r²SCAN predicts that In5Sn3 in No. 63 has a formation energy of 0.1 eV/atom.
HSE gives CdN3O6Rb in No. 146 a computed band gap of 4.3 eV.
GGA-PBEsol predicts that BiAsO3 in P41 has a computed band gap of 2.2 eV.
GGA-PBE gives In3LiZr2 in No. 123 a computed band gap of 0.0 eV.
r²SCAN predicts that RhF3 (rhodium(III) fluoride) in No. 167 has a Debye mean of the sound speeds of 2.78 km/s, a highest sound speed in any direction of 5.73 km/s, a lowest sound speed in any direction of 1.93 km/s, an acoustic impedance of a polycrystal of 26.2 MRayl and a least lattice thermal conductivity at 300 K by Cahill's model of 0.96 W/(m K).
HSE gives SnTeZr in No. 129 a computed band gap of 0.0 eV.
HSE gives BiNb2O8Y in No. 5 a computed band gap of 4.0 eV.
r2SCAN, of the electrons alone gives NaLiWO4 in Cc a refractive index of 1.584 and a birefringence of 0.014.
r²SCAN gives CaPdP in P-6m2 a magnetic moment of 0.0 μB/atom.
r²SCAN gives C3Ca2 in No. 12 a formation energy of -0.3 eV/atom.
r2SCAN+rVV10 predicts that SSc2Se2 in No. 166 has a density of 4.06 g/cm³ and a cohesive energy of 5.36 eV/atom.
r²SCAN gives BaCuP in No. 187 a volume of 23 Å³/atom.
r2SCAN, static, by perturbation theory predicts that CsLiTeO3 in R3m has a powder's static d of 1.63 pm/V and a static d for like polarisations in the best direction of 2.15 pm/V.
r2SCAN+rVV10 gives As3Cl2LiO4 in No. 1 a magnetic moment of 0.0 μB/atom.
r²SCAN gives Li3SrAg2 in P6/mmm a volume of 22 Å³/atom.
r²SCAN gives NbNiTe2 in No. 53 a formation energy of -0.5 eV/atom.
r2SCAN, for one domain at 0 K gives HoNaO6Ti2 in No. 26 a size of the longitudinal piezoelectric coefficient d along c of 14.2 pC/N.
r²SCAN predicts that FH5O2 in No. 4 has a volume of 9 Å³/atom.
r2SCAN+rVV10 predicts that F2HKMg in No. 99 has a magnetic moment of 0.0 μB/atom.
r²SCAN predicts that BBe3Si2Zr3 in No. 189 has a density of 4.98 g/cm³, an energy above competing phases of 16 meV/atom, a cohesive energy of 5.63 eV/atom and a states at Fermi level of 0.23 per eV per atom.
HSE06 with spin-orbit coupling predicts that tetragonal silver mercuric iodide has a share of the conduction edge's spins on one axis in HSE06 of 50 %, a spin splitting at the conduction edge in HSE06 of 1 meV, a band gap with spin-orbit coupling in HSE06 of 1.91 eV, a spin splitting at the valence edge in HSE06 of 0.000 meV, a split-off energy of the valence edge in HSE06 of 0.910 eV and a Rashba coefficient of the conduction edge in HSE06 of 0.15 eV Å. As measured, Ag2HgI4 (I-4) has a band gap of 2.45 eV (nanostructure, diffuse reflectance).
r²SCAN predicts that WO3 in Fd-3m has a density of 5.73 g/cm³, an energy above competing phases of 50 meV/atom and a cohesive energy of 6.39 eV/atom. In experiments on WO3 (P21/c), the density is 7.16 g/cm³ and the cohesive energy is 2439.8 kJ/mol (atomisation enthalpy at 298 K).
HSE predicts that BiLaO2Te in No. 12 has a computed band gap of 1.8 eV.
r2SCAN+rVV10 predicts that Ba6Br4O12Te4 in No. 12 has a density of 5.39 g/cm³, an energy above competing phases of -43 meV/atom and a cohesive energy of 4.73 eV/atom.
r2SCAN, of the electrons alone, at long wavelengths gives Br2ClKO2 in No. 5 a refractive index of 2.059 and a birefringence of 1.407.
r²SCAN gives Sc2RuAg2 in I4/mmm a resistivity at 300 K of a square wire 8 nm wide in r2SCAN of 17.8 μΩ cm.
r²SCAN predicts that CaGa2P2 in No. 194 has an electron effective mass of 0.35 m_e.
r²SCAN predicts that CuGaGe2P4 in No. 112 has a volume of 19 Å³/atom.
r²SCAN predicts that Cu3VTe3S in R3m has a formation energy of -0.4 eV/atom.
r2SCAN+rVV10 gives Cl2HgSn in No. 164 a computed band gap of 0.2 eV.
r2SCAN+D4 gives NbS6Ti in No. 6 a volume of 19 Å³/atom.
r²SCAN gives AsCaH2Ni in No. 194 a phonon-limited resistivity at 300 K along the best direction in r2SCAN of 13.64 μΩ cm.